DFT results

CuSn3 in Pm-3m, #221 / PET-OMat-S (machine-learned potential) / energy relative to the P63/mmc structure 40.23 meV/atom
Hf2N2O in P-1, #2 / GGA-PBEsol / formation energy -2.29 eV/atom
Ti2Si3C5 in P3m1, #156, at 10 GPa / GGA-PBEsol / lowest optical phonon at the zone centre (negative if imaginary) 76.74 cm⁻¹
ordered Sn0.25Ge0.75 in P-4m2, #115, +2% uniaxial strain along [110], other dimensions held / GGA-PBE / density of states within about 0.2 eV of the Fermi level 0.057 states/eV per atom
SnZn6O7 in Imm2 / GGA-PBE (remark: doubtful) / density of states within about 0.4 eV of the Fermi level 0.044 states/eV per atom
ordered Ga0.5Al0.5N in Cm, #8, Cm order with 44% unlike pairs / PBE+D3 (remark: doubtful: it includes the strain energy of another functional's geometry) / energy relative to the Cm order with 56% unlike pairs 2.045 meV/atom
cubic BaZrO3 in Pm-3m, #221, -0.8% biaxial strain in the (110) plane / PET-OMAD-S (machine-learned potential) / volume 14.5 Å³/atom; vs measured: unstrained BaZrO3 (Pm-3m): volume 14.73 Å³/atom (diffraction)
AgCu2Sn in P-6m2, +1.6% biaxial strain in the (0001) plane / GGA-PBEsol / volume 17.7 Å³/atom
Na in I4/mmm, #139 / GGA-PBEsol / volume 36.3 Å³/atom; vs measured: Na (Im-3m): volume 37.71 Å³/atom (5 K, diffraction)
Na3As in Fm-3m, #225, -1.5% uniaxial strain along [110] / optB88-vdW / calculated band gap 0.23 eV
V3BiSb in R-3m, #166, +1% biaxial strain in the (0001) plane / PET-OMat-S (machine-learned potential) / volume 18.6 Å³/atom
Ba3Si4 in P4_2/mnm, #136, -0.75% biaxial strain in the (110) plane / GGA-PBEsol / strain normal to the (110) plane 0.643 %